DFT results

Within DFT (PBEsol), ordered CoAsSe0.25S0.75 (R3) is found to have a B_0 of 155 GPa.
Within hybrid DFT (HSE06), Ca2LiNS (P4/mmm) is found to have a calculated lowest direct bandgap of 2.101 eV and a median of the optical transition energies of 6.674 eV.
Ag3Cd (Pm-3m) (lattice fixed to that of Ag3In) was studied in DFT (PBEsol), where its mean density of states in a window of roughly ±0.2 eV centred on E_F equals 0.270 states/eV per atom and its ⟨v_F⟩ equals 12.71 10⁵ m/s.
ordered Mg0.5Zn0.5O (R3m) (pressure: 4 GPa) was studied in CAM-B3LYP, where its calculated lowest direct bandgap equals 6.676 eV. In experiments on Mg0.5Zn0.5O (alloy, P63mc), the band gap is 4.5 eV (film).
Within DFT (r2SCAN), Ba4I4SSe3 (C2) is found to have a hole conductivity effective mass (directional harmonic mean) of 1.079 m0, an ω_max(Γ) of the simulation cell of 381.9 cm-1 and an energy of mixing ΔE_mix (reference states: BaSI and BaSeI, both in space group C2/m) of 4.455 meV per atom.
Hf2S6Se2SnZr (Cm) was studied in r²SCAN+rVV10, where its cell volume per atom equals 23.6 Å3/atom.
WTi2O6 (C2) was studied in PET-OMat-S (machine-learned potential), where its B_0 equals 61 GPa.
Within PET-MAD-S 1.6+D3(BJ) (machine-learned potential), AgSSe2SrY (Cmcm) is found to have a cell volume per atom of 24.1 Å3/atom.
Within hybrid DFT (HSE06), stannite-type CZGSe is found to have a calculated lowest direct bandgap of 0.882 eV. When Cu2ZnGeSe4 (I-4) is measured, the band gap is 1.38 eV (powder, diffuse reflectance).
Au2HfPd3 (Cmmm) was studied in HSE12, where its mean density of states in a window of roughly ±0.2 eV centred on E_F equals 0.246 states/eV per atom.
Within rVV10, Pb6SSeTe4 (P3m1) is found to have a calculated lowest direct bandgap of 0.638 eV.
Within DFT-LDA, MoAs2 (molybdenum diarsenide) (C2/m) (+4.5% uniaxial strain parallel to [001]) is found to have a cell volume per atom of 16.6 Å3/atom. Experimentally, unstrained MoAs2 (C2) has a volume of 16.77 Å³/atom (diffraction).
Within r²SCAN-L, AgCd2Sc (Fm-3m) is found to have a formation energy of -0.16 eV per atom.
Within DD-RSH-CAM, ordered Cs0.5K0.5NaSe (P4mm) (lattice fixed to that of CsKNa2S2) is found to have a calculated electronic band gap of 4.00 eV.
CaMo2O4 (I41/amd) was studied in hybrid DFT (HSE06) (remark: without LO-TO splitting), where its highest optical phonon frequency at Γ equals 604 cm-1.
Within r²SCAN-L, Br2Cs5F2H (C2/m) is found to have a formation energy of -1.92 eV per atom.
CoMn3Rh2Ti6 (I4mm) was studied in MACE-MPA-0 (machine-learned potential), where its cell volume per atom equals 13.7 Å3/atom.
Within DFT (PBEsol), BBaGe2Ru2 (P4/mmm) is found to have a mean density of states in a window of roughly ±0.2 eV centred on E_F of 0.343 states/eV per atom, a G_Hill of 71.48 GPa, a Young's modulus (Voigt–Reuss–Hill average) of 172.4 GPa, a C11 of 309.3 GPa, a C12 of 78.18 GPa and a C13 of 47.16 GPa.
Within DFT (PBEsol), Ge2Mo3Zr (I4mm) (remark: without LO-TO splitting) is found to have a highest optical phonon frequency at Γ of 277 cm-1.
ZrRhCuSi2 (I-4m2) was studied in PET-OMat-S (machine-learned potential), where its lowest ω_opt(Γ) (< 0 if imaginary) equals 129.0 cm-1.
ordered Sn0.25Si0.75 (Cmcm) (biaxially strained by -3% in the (001) plane, cell otherwise fixed) was studied in DFT (r2SCAN), where its mean density of states in a window of roughly ±0.2 eV centred on E_F equals 0.093 states/eV per atom, its energy relative to the unstrained structure equals 26.82 meV per atom and its mean in-plane stress (negative in compression) equals -6.496 GPa.
Within DFT (r2SCAN), AsCd4P2Rb (R-3m) (+0.5% equibiaxial strain in (0001)) is found to have a unit cell dimension a of 4.429 Å, a c-axis length of 37.01 Å, a crystallographic density D_x of 5.324 g/cc, a mean nearest-neighbour distance of 2.729 Å, a shortest bond length from P to its first coordination sphere of 2.577 Å and a longest P–neighbour distance in the first coordination sphere of 2.596 Å.
Within DFT (PBEsol), CdGeRb2Se4 (I-42m) (remark: without LO-TO splitting) is found to have a highest optical phonon frequency at Γ of 267 cm-1.
Mn4ScTi (F-43m) (-1% equibiaxial strain in (111)) was studied in DFT (r2SCAN) (remark: doubtful), where its cell volume per atom equals 13.5 Å3/atom.
Within DFT (PBEsol), AgBiBr6Li2 (R3) is found to have a static dielectric constant of 14.0.
HfMoNiZr (P4mm) was studied in DFT (r2SCAN) (remark: without LO-TO splitting), where its highest optical phonon frequency at Γ equals 217 cm-1.
Fe7Pd (R-3m) was studied in DFT (PBEsol) (remark: without LO-TO splitting), where its highest optical phonon frequency at Γ equals 279 cm-1.
Al3BN2P2 (P-4m2) (pressure: 12 GPa) was studied in DFT (PBEsol), where its lowest ω_opt(Γ) (< 0 if imaginary) equals 117.6 cm-1.
Within DFT (r2SCAN), KCuI2 (I-42d) is found to have an electron effective mass of 0.27 m0.
Within hybrid DFT (HSE06), SrZnPdGe2 (I-4m2) is found to have a mean density of states in a window of roughly ±0.2 eV centred on E_F of 0.276 states/eV per atom.
Within PET-OMat-S (machine-learned potential), ordered La3NSe1.5S0.5 (C2) is found to have a cell volume per atom of 24.5 Å3/atom.
AgSe3SrY (C2/m) was studied in mBEEF, where its hole conductivity effective mass (directional harmonic mean) equals 0.431 m0.